Calculated properties

DFT (PBEsol) gives the (100) surface of CeAgSb2 in P4/nmm (8.7 Å film) a net magnetic moment μ of 0.1 Bohr magnetons per atom. DFT (PBEsol) predicts that VTaO4(1 0 0) in I-4m2 (3.9 Å thick film) has a net magnetic moment μ of 0.3 Bohr magnetons per atom. PBE+D3(BJ) predicts that Cr2MoS6 in C2/m has a net magnetic moment μ of 0.3 Bohr magnetons per atom. HSEsol predicts that TiFeI6 in R3 (remark: doubtful) has a net magnetic moment μ of 0.5 Bohr magnetons per atom. DFT (PBEsol) predicts that a (001) film of Co2CuAl (about 8 Å thick (on the ordered crystal's own axes), with Ti for the outermost Al) has a net magnetic moment μ of 0.4 Bohr magnetons per atom. DFT (LDA) gives MnAu2(0 0 1) in I4/mmm (17.4 Å thick film) a net magnetic moment μ of 1.3 Bohr magnetons per atom. DFT (PBEsol) predicts that Cs2MnH6 in Fm-3m has a net magnetic moment μ of 0.3 Bohr magnetons per atom. PBE+U gives KNa2CoF6 in Fm-3m a net magnetic moment μ of 0.4 Bohr magnetons per atom. DFT (PBE) gives a film with its surfaces parallel to the (001) planes of TiSi (titanium monosilicide) (thickness ≈ 10 Å, Pt substituted for the outermost Si) a net magnetic moment μ of 0.1 Bohr magnetons per atom. PBEsol0 predicts that NaCrSe2 in R-3m has a net magnetic moment μ of 0.8 Bohr magnetons per atom. As measured, it has a saturation moment per atom of 0.75 μB (single crystal, in a saturating field, 2 K, SQUID magnetometry). LDA (VWN) gives Co3Fe(1 1 1) in Pm-3m (8.0 Å thick film) a net magnetic moment μ of 1.8 Bohr magnetons per atom. DFT (PBEsol) gives Co3Pd in Pmmm a net magnetic moment μ of 1.4 Bohr magnetons per atom. DFT (PBEsol) predicts that Ru3Co2NiAl6(10-10) in P-3m1 (7.1 Å thick film) has a net magnetic moment μ of 0.1 Bohr magnetons per atom. DFT (PBEsol) predicts that CoCu3 in C2/c has a net magnetic moment μ of 0.4 Bohr magnetons per atom. DFT (PBE) gives ZrTiCoSi2 in I-4m2 a net magnetic moment μ of 0.2 Bohr magnetons per atom. DFT (PBE) gives FeCoNi in P3m1 a net magnetic moment μ of 1.6 Bohr magnetons per atom. Experimentally, Fe0.333Co0.333Ni0.333 (alloy, Fm-3m) has a saturation moment per atom of 1.702 μB (5 K, SQUID magnetometry). DFT (LDA) gives CdMnTe2(11-20) in P-3m1 (8.1 Å thick film) a net magnetic moment μ of 1.2 Bohr magnetons per atom. DFT (PBEsol) gives B2 iron monoaluminide(1 1 0) (6.0 Å thick film) a net magnetic moment μ of 0.8 Bohr magnetons per atom. DFT (PBE) predicts that the (001) surface of MnSe in Fm-3m (13.1 Å film) (remark: not the ground state) has a net magnetic moment μ of 2.3 Bohr magnetons per atom. revPBE gives a nanosheet of VSnS3Se in P2_1/m (1-layer-thick film) a net magnetic moment μ of 0.1 Bohr magnetons per atom. vdW-DF-cx gives a film with its surfaces parallel to the (10-10) planes of FeSi (iron monosilicide) (thickness ≈ 7 Å, Pb substituted for the outermost Si) a net magnetic moment μ of 0.6 Bohr magnetons per atom. r2SCAN+rVV10 predicts that the (11-20) facet of VSe (vanadium monoselenide) in P6_3/mmc (3.6 Å thick film) (remark: not the ground state) has a net magnetic moment μ of 1.5 Bohr magnetons per atom. DFT (r2SCAN) gives a (001) film of CoAl2 (about 8 Å thick, with Ru for the outermost Al) a net magnetic moment μ of 1.2 Bohr magnetons per atom. DFT (PBEsol) predicts that NiPt(1 0 0) in C2/m (13.1 Å thick film) has a net magnetic moment μ of 0.6 Bohr magnetons per atom. DFT (PBE) predicts that Co2NiPtB2 in Fmm2 has a net magnetic moment μ of 0.3 Bohr magnetons per atom. DFT (LDA) gives CoNi4Al3Si2 in Amm2 a net magnetic moment μ of 0.0 Bohr magnetons per atom. PBE+U gives Ti2WVO8 in Cm a net magnetic moment μ of 0.2 Bohr magnetons per atom. DFT (PBE) gives Ta2CrWN4 in Pm a net magnetic moment μ of 0.2 Bohr magnetons per atom. DFT (r2SCAN) gives RuCo2(0 0 1) in C2/m (11.4 Å thick film) a net magnetic moment μ of 1.5 Bohr magnetons per atom. DFT (PBEsol) gives a film with its surfaces parallel to the (110) planes of FeRh (iron rhodium) (thickness ≈ 10 Å, In substituted for the outermost Fe) a net magnetic moment μ of 1.3 Bohr magnetons per atom. DFT (PBEsol) predicts that Ce2BiO2 in I4/mmm has a net magnetic moment μ of 0.2 Bohr magnetons per atom. DFT (PBEsol) predicts that PdNi(11-20) in R-3m (6.7 Å thick film) has a net magnetic moment μ of 0.5 Bohr magnetons per atom.